DFT results

crystal & space group & system & theory & remark & result & observed \\
\hline
hcp Mg & - & under 2 GPa & DFT (PBEsol) & - & phonon-limited in-plane resistivity ρab at room temperature 3.591 uOhm cm; phonon-limited electrical resistivity ρc at room temperature 3.192 uOhm cm; total EPC strength λ 0.214; electronic mean free path at room temperature 29.11 nm & Mg (P63/mmc) at ambient pressure: resistivity 3.94 μΩ cm (single crystal, along c, 300 K), electron–phonon coupling constant 0.35; Mg (hcp, P63/mmc) at ambient pressure: resistivity 4.5 μΩ cm (in the basal plane, 293 K) \\
KLiS & P4/nmm, tetragonal & - & DFT (PBEsol) & - & V/N 21.0 A^3/atom & - \\
LiYS2 & R-3m, rhombohedral & - & WC & - & elastic tensor component C33 76.95 GPa; elastic tensor component C44 27.29 GPa; Poisson's ratio (Voigt–Reuss–Hill average) 0.230; polycrystalline longitudinal sound velocity 5.447 km s⁻¹; speed of sound (shear waves, polycrystal) 3.227 km s⁻¹; θD from the mean sound velocity 393.5 K & - \\
AlN & - & +1.5% strain along [11-20], no Poisson relaxation & MEAM (force field) & - & elastic strain energy 2.299 meV atom⁻¹; axial stress under uniaxial loading (tensile positive) 4.471 GPa & - \\
fluorite-type BaF2 & - & +1.5% [110] uniaxial strain & DFT-LDA & - & elastic strain energy 0.823 meV atom⁻¹; axial stress under uniaxial loading (tensile positive) 1.118 GPa & - \\
zinc-blende InP & F-43m & -1.2% uniaxial strain along [111] & GFN1-xTB (tight binding) & - & elastic strain energy 0.990 meV atom⁻¹; axial stress under uniaxial loading (tensile positive) -1.016 GPa & - \\
half-Heusler TiNiSi & - & - & DFT-LDA & - & lowest ω_opt(Γ) (< 0 if imaginary) 311.1 cm⁻¹ & - \\
Mg3ZnO4 & I4/mmm & +3.6% biaxial strain in the (001) plane, other dimensions held & DFT (PBEsol) & - & theoretical Eg 2.27 eV & - \\
hcp Zn & - & - & DFT (PBEsol) & doubtful: the k-mesh, or the interpolation on it, may be too coarse & V/N 14.0 A^3/atom & volume 15.21 Å³/atom (diffraction) \\
TiSi2C3 & I-4m2, tetragonal & ε_biax = +2% in the (001) plane & DFT (PBEsol) & - & out-of-plane strain normal to (001) -1.767 % & - \\
AlInP2 & P-4m2, tetragonal & - & GFN1-xTB (tight binding) & - & E_mix (ref. InP and AlP, both F-43m) -193.2 meV atom⁻¹ & - \\
HfTiCN & P4/mmm & - & DFT (PBE) & - & lowest ω_opt(Γ) (< 0 if imaginary) 219.7 cm⁻¹ & - \\
AgCuIn2 & P3m1, trigonal & - & DFT (PBE) & - & DOS within ~0.2 eV of EF 0.348 states/eV per atom & - \\
cooperite (PtS) & - & -1.5% [001] uniaxial strain & PET-OMAD-S (machine-learned potential) & - & V/N 18.3 A^3/atom & unstrained PtS (P42/mmc): volume 18.36 Å³/atom (diffraction) \\
zinc-blende CdS & F-43m, cubic & under 4 GPa & GW (G0W0@PBE) & - & theoretical Eg 2.09 eV & CdS (sphalerite, F-43m) at ambient pressure: band gap 2.42 eV (298 K) \\
Sr2N & R-3m, rhombohedral & - & PBEsol+D3(BJ) & - & DOS within ~0.2 eV of EF 0.321 states/eV per atom; avg. Fermi velocity vF 4.693 10⁵ m/s & - \\
cubic K3Bi & Fm-3m & - & HSE06@PBE & - & theoretical minimum vertical band gap 0.741 eV & - \\
CdTe & - & -1.5% [001] uniaxial strain & PET-OMat-S (machine-learned potential) & - & elastic strain energy 0.475 meV atom⁻¹; axial stress under uniaxial loading (tensile positive) -0.293 GPa & - \\
rock-salt RbI & Fm-3m, cubic & - & DFT (PBEsol) & - & V/N 48.5 A^3/atom & volume 49.21 Å³/atom (diffraction) \\
trigonal Mg3Sb2 & - & - & DFT (PBEsol) & - & lowest ω_opt(Γ) (< 0 if imaginary) 73.39 cm⁻¹ & - \\
GaBP2 & P3m1, trigonal & - & DFT (PBEsol) & doubtful: the gap is so narrow that the bands may be inverted & electron effective mass m* 0.32 m₀ & - \\
Hf2TiTaN4 & I-4m2, tetragonal & - & DFT (PBEsol) & - & V/N 10.7 A^3/atom & - \\
Rb & Im-3m & -1.6% biaxial strain in the (001) plane & DFT (PBEsol) & - & in-plane ρ0 × λ (⊥ c) 25.10 10⁻¹⁶ Ω m²; ρλ along the c-axis 25.23 10⁻¹⁶ Ω m² & - \\
TiWMoNi & F-43m, cubic & - & PET-OMat-S (machine-learned potential) & - & shear modulus (VRH average) 61.38 GPa; Young's modulus (Voigt–Reuss–Hill average) 166.8 GPa; elastic tensor component C11 245.5 GPa; elastic tensor component C12 172.4 GPa; elastic tensor component C44 86.86 GPa; Poisson's ratio (Voigt–Reuss–Hill average) 0.359 & - \\